DFT results

[MACE-MPA-0 (machine-learned potential)] intermetallic CaMg4La (F-43m, No. 216) (remark: without LO-TO splitting): top optical phonon = 265 cm-1
[r²SCAN] L10 PtMn, -1% equibiaxial strain in (110) (remark: not the ground state): density of states within about 0.2 eV of the Fermi level = 0.249 states/eV per atom, mean Fermi velocity = 9.488 10⁵ m/s, spin polarisation near the Fermi level = -7.00 %, largest spin moment on one atom = 4.009 μB; vs lab value: unstrained PtMn (tetragonal, P4/mmm): ordered moment = 4.3 μB (for Mn, 290 K)
[GGA-PBEsol] ordered Hf0.5Ti0.5Ge (Cmmm, No. 65), +2.25% equibiaxial strain in (100): volume = 17.3 Å³/atom
[r²SCAN] CoAs6Te2 (P-62m): theoretical band gap = 0.00 eV
[r²SCAN] rock-salt silicon carbide: bulk modulus = 265 GPa; vs lab value: SiC (zinc blende (3C, beta), F-43m): bulk modulus = 225 GPa (quoted earlier experiment)
[DFT-LDA] intermetallic MnFeCo3Ni3 (Pmmm, No. 47): density of states within about 0.2 eV of the Fermi level = 1.294 states/eV per atom, spin polarisation near the Fermi level = 21.49 %, largest spin moment on one atom = 2.509 μB
[GGA-PBE] intermetallic SrMn3Pb6 (Cmcm, No. 63): largest spin moment on one atom = 3.520 μB
[GGA-PBEsol] MnP-type FeP (Pnma), +2.25% shear strain between [010] and [001] (remark: doubtful): density of states within about 0.2 eV of the Fermi level = 0.269 states/eV per atom
[GGA-PBEsol] ordered Ta0.5Nb0.5Se4 (P422, No. 89), +1.6% equibiaxial strain in (001): volume = 22.7 Å³/atom
[HSE06@PBE] barium strontium oxide (BaSr2O3) (P-3m1, No. 164), uniaxially strained by -3% along [0001], zero transverse strain: theoretical smallest direct gap = 4.240 eV
[rev-vdW-DF2] PbSiCSn (P3m1, No. 156), under an applied pressure of 3 GPa: lattice constant a = 3.312 Å, lattice constant c = 25.86 Å, density = 7.425 g/cm³, mean distance to the nearest neighbour = 2.311 Å, shortest distance from Sn to its first shell of neighbours = 2.119 Å, longest distance from Sn to its first shell of neighbours = 3.557 Å
[HSE06@PBE] Li2TaNbO6 (Fm-3m), at 7.5 GPa: theoretical smallest direct gap = 3.909 eV
[DFT-LDA] monoclinic indium monoselenide, +2.25% equibiaxial strain in (010): volume = 25.2 Å³/atom
[GGA-PBEsol] VMoTe4, sheet, on the lattice of WMoTe4: density of states within about 0.2 eV of the Fermi level = 0.638 states/eV per atom
[DFT-LDA] ordered W0.5Mo0.5N (P-3m1, No. 164): density of states within about 0.2 eV of the Fermi level = 0.454 states/eV per atom, mean Fermi velocity = 7.215 10⁵ m/s
[GGA-PBEsol] Ba3HfSn2O9 (Cmmm), on the lattice of Ba3HfTi2O9: theoretical band gap = 2.97 eV
[PBE+U] potassium lithium manganese oxide (KLiMn3O6) (C2, No. 5): net moment = 0.45 μB/atom
[r²SCAN] potassium lutetium sulfide (R-3m, No. 166), under an applied pressure of 0.5 GPa (remark: without LO-TO splitting): top optical phonon = 289 cm-1; vs lab value: KLuS2 (R-3m) at ambient pressure: highest zone-centre phonon = 287 cm⁻¹ (single crystal, 300 K, Raman)
[mBJ] Pb7SSe3Te3 (Cm): theoretical band gap = 1.03 eV
[HSE06@PBE] tantalum niobium oxide (TaNbO5) (P2_1/m, No. 11): theoretical smallest direct gap = 4.780 eV
[GFN1-xTB (tight binding)] intermetallic W6Mo (Fmmm, No. 69), +2% biaxial strain in (010), no Poisson relaxation: energy relative to the unstrained cell = 22.63 meV/atom, mean in-plane stress, positive in tension = 9.703 GPa
[GGA-PBE] InGaSeTe (P4/mmm, No. 123): lowest optical phonon at the zone centre (negative if imaginary) = -79.59 cm⁻¹
[DFT-LDA] 1T-PtSe2 (P-3m1), -2.25% biaxial strain in the (0001) plane: density of states within about 0.2 eV of the Fermi level = 0.254 states/eV per atom, mean Fermi velocity = 4.692 10⁵ m/s, energy relative to the unstrained cell = 13.54 meV/atom, mean in-plane stress, positive in tension = -4.872 GPa
[MS2] intermetallic RhPtCu2 (P4/mmm, No. 123): net moment = 0.30 μB/atom